formula & space group & system & functional & remark & result & measured \\
\hline
trigonal Mg$_{2}$CdZnS$_{4}$ & P3m1, No. 156 & - & r2SCAN & - & reciprocal of the direction-averaged inverse hole effective mass 0.611 m0 & - \\
monoclinic SnO$_{2}$ & P2$_{1}$/c, No. 14 & - & r2SCAN & doubtful & reciprocal of the direction-averaged inverse hole effective mass 3.349 m0 & - \\
orthorhombic FeSi$_{2}$ & Cmce, No. 64 & (100) biaxial strain, ε = +3% & TASK & - & reciprocal of the direction-averaged inverse hole effective mass 0.293 m0 & unstrained FeSi2 (Cmce): hole mass 0.9 m_e (multi-band fit to Udono's measured conductivity) \\
monoclinic Li$_{2}$Ga$_{2}$Se$_{3}$Te & C2, No. 5 & - & r2SCAN & - & reciprocal of the direction-averaged inverse hole effective mass 0.465 m0; shear modulus (VRH average) 18.00 GPa; polycrystalline Young's modulus (Hill) 46.47 GPa; ν$_{H}$ 0.291; isotropic aggregate V$_{P}$ 3.765 km/s & - \\
2H-LiTaS$_{2}$ & P6$_{3}$/mmc, No. 194 & uniaxial [1$\bar{1}$00] strain of -0.5% & PBEsol & - & reciprocal of the direction-averaged inverse hole effective mass 0.618 m0; energy relative to the unstrained structure 0.277 meV per atom; applied uniaxial stress (σ > 0 for tension) -0.985 GPa & - \\
monoclinic RbKSe$_{5}$ & Cm, No. 8 & - & N12 & - & reciprocal of the direction-averaged inverse hole effective mass 0.543 m0 & - \\
Mg7Se5Te2 & R3m & -1% uniaxial strain along [11-20] & r2SCAN & - & reciprocal of the direction-averaged inverse hole effective mass 0.553 m0; energy relative to the unstrained structure 0.432 meV per atom; applied uniaxial stress (σ > 0 for tension) -0.484 GPa & - \\
monoclinic MgAgAlTe$_{3}$ & Cm, No. 8 & - & TASK & - & reciprocal of the direction-averaged inverse hole effective mass 0.686 m0 & - \\
C10H10Br2N2Pd & C2/m & -3% biaxial strain in the (100) plane & r2SCAN+rVV10 & doubtful & reciprocal of the direction-averaged inverse hole effective mass 2.835 m0 & - \\
trigonal Sn$_{2}$Pb$_{2}$SSe$_{3}$ & P3m1, No. 156 & under 1.5 GPa pressure & r2SCAN & - & reciprocal of the direction-averaged inverse hole effective mass 0.275 m0 & - \\
trigonal MgS & P3m1, No. 156 & - & r2SCAN+rVV10 & - & reciprocal of the direction-averaged inverse hole effective mass 0.904 m0 & - \\
monoclinic Ga$_{2}$Se$_{2}$S & Cm, No. 8 & constrained to the Sb$_{2}$Se$_{2}$S lattice & TASK & doubtful: a control may not isolate what it is meant to, or may not be quite as described & reciprocal of the direction-averaged inverse hole effective mass 1.431 m0 & - \\
tetragonal Zr$_{4}$O$_{4}$TeS$_{3}$ & I4mm, No. 107 & - & r2SCAN & - & reciprocal of the direction-averaged inverse hole effective mass 0.552 m0; median optical excitation energy 5.151 eV & - \\
trigonal Ga$_{2}$Al$_{2}$PAs$_{3}$ & P3m1, No. 156 & uniaxial [0001] strain of +2% & PBEsol & - & reciprocal of the direction-averaged inverse hole effective mass 0.175 m0; energy relative to the unstrained structure 3.882 meV per atom; applied uniaxial stress (σ > 0 for tension) 2.802 GPa & - \\
ScGa2YN4 & Pmm2 & - & r2SCAN+rVV10 & - & reciprocal of the direction-averaged inverse hole effective mass 2.095 m0; median optical excitation energy 6.045 eV & - \\
CB4Cl6O & R3m & at 1 GPa & HSE06+D3 & doubtful & reciprocal of the direction-averaged inverse hole effective mass 3.988 m0 & - \\
orthorhombic WS$_{3}$ & Pbcn, No. 60 & under 1.5 GPa pressure & rev-vdW-DF2 & - & reciprocal of the direction-averaged inverse hole effective mass 0.797 m0 & - \\
hexagonal NaCuSe & P6$_{3}$/mmc, No. 194 & - & r2SCAN & - & reciprocal of the direction-averaged inverse hole effective mass 0.181 m0 & - \\
rhombohedral Pb$_{6}$CdSTe$_{6}$ & R3m, No. 160 & - & PBEsol & - & reciprocal of the direction-averaged inverse hole effective mass 0.173 m0 & - \\
AgAs2BiSe6 & - & sheet & AM05 & - & reciprocal of the direction-averaged inverse hole effective mass 0.261 m0 & - \\
tetragonal Cs$_{4}$RbLiO$_{2}$Se & P4/mmm, No. 123 & - & PBEsol & doubtful & reciprocal of the direction-averaged inverse hole effective mass 1.509 m0 & - \\
triclinic C$_{4}$H$_{4}$GaI$_{3}$N$_{2}$ & P$\bar{1}$, No. 2 & (010) biaxial strain, ε = -3.6% & rVV10 & doubtful & reciprocal of the direction-averaged inverse hole effective mass 1.327 m0 & - \\
monoclinic Na$_{2}$CN$_{2}$ & C2/m, No. 12 & (001) biaxial strain, ε = +1% & TASK & - & reciprocal of the direction-averaged inverse hole effective mass 2.512 m0 & - \\
InAl4PSb4 & I-4 & at 1 GPa & r2SCAN+rVV10 & - & reciprocal of the direction-averaged inverse hole effective mass 0.248 m0 & - \\
monoclinic C$_{18}$H$_{12}$ & C2/c, No. 15 & under 2 GPa pressure & LDA & - & reciprocal of the direction-averaged inverse hole effective mass 1.647 m0 & - \\
monoclinic Li$_{4}$CdN$_{2}$ & C2/m, No. 12 & (0001) biaxial strain, ε = -1.2% & PBEsol & - & reciprocal of the direction-averaged inverse hole effective mass 1.165 m0; median optical excitation energy 3.552 eV; energy relative to the unstrained structure 1.761 meV per atom; mean in-plane stress (negative in compression) -1.791 GPa & - \\
In5AlAs2P4 & P1 & +0.5% biaxial strain in the (010) plane & PBEsol & - & reciprocal of the direction-averaged inverse hole effective mass 0.143 m0; energy relative to the unstrained structure 0.320 meV per atom; mean in-plane stress (negative in compression) 0.541 GPa & - \\
tetragonal KCdCl$_{2}$Br & P4/mmm, No. 123 & - & PBEsol & doubtful & reciprocal of the direction-averaged inverse hole effective mass 0.505 m0 & - \\
tetragonal Na$_{2}$CAs$_{2}$ & I4/mmm, No. 139 & - & WC & - & reciprocal of the direction-averaged inverse hole effective mass 0.318 m0 & - \\
monoclinic C$_{3}$H$_{3}$BrN$_{2}$O$_{3}$ & P2$_{1}$/m, No. 11 & - & rVV10 & doubtful & reciprocal of the direction-averaged inverse hole effective mass 2.892 m0 & - \\
triclinic Zn$_{6}$S$_{2}$Te$_{3}$Se & P1, No. 1 & under 4 GPa pressure & GLLB-SC & - & reciprocal of the direction-averaged inverse hole effective mass 0.333 m0 & - \\
trirutile ZnTa$_{2}$O$_{6}$ & - & - & WC & - & reciprocal of the direction-averaged inverse hole effective mass 1.883 m0 & - \\